Calculated properties

Q: What does HSE06 give for BiMg2I (R-3m)?
A: The calculated band gap is 1.2 eV.

Task: estimate the HSE06 result for PdGe2Se2S2 (P2/m).
Answer: calculated band gap 1.6 eV

Task: estimate the HSE06 result for Bi2Ni2TiMg (I-42d).
Answer: calculated band gap 0.5 eV

Task: estimate the HSE06 with spin-orbit coupling result for NbOI2 (C2).
Answer: calculated band gap 1.5 eV
When NbOI2 (C2) is measured, the optical gap is 1.74 eV (nanostructure, 100 nm, optical absorption).

Task: estimate the PBE result for KHg4In6 (P4/mmm).
Answer: calculated band gap 0.0 eV

Task: estimate the HSE06 result for ZnLiO (R-3m).
Answer: calculated band gap 1.3 eV

Task: estimate the evGW0 result for CaNH (Pnma).
Answer: calculated band gap 4.4 eV

Q: What does HSE06 give for TlAs4O6Br (P6/mmm)?
A: The calculated band gap is 4.3 eV.